DFT results

We ran r2SCAN+D3(BJ)-ATM on a two-dimensional (2D) nanosheet of Hf3Zr2S9Se (Cm) (2-layer) and found that its EA is 5.21 eV.

When the NaMo3Se3 (0001) surface (P6_3/m) (slab thickness = 11.2 Å) is calculated with PW91 (remark: doubtful: it includes the strain energy of another functional's geometry), the γ_surf is 0.99 J m-2.

We ran PBEsol on nitrogen at the germanium position in Si4Ge3C (P-43m) (1 of 12 replaced) and found that its average DOS within approximately ±0.4 eV of the Fermi level is 0.163 states/eV per atom.

We ran PBE+D3(BJ) on the monoclinic AgO (001) surface (slab thickness = 8.1 Å) and found that its theoretical band gap is 0.00 eV. In the lab, bulk AgO (P21/c) shows a band gap of 1.1 eV (upper end of a quoted experimental range).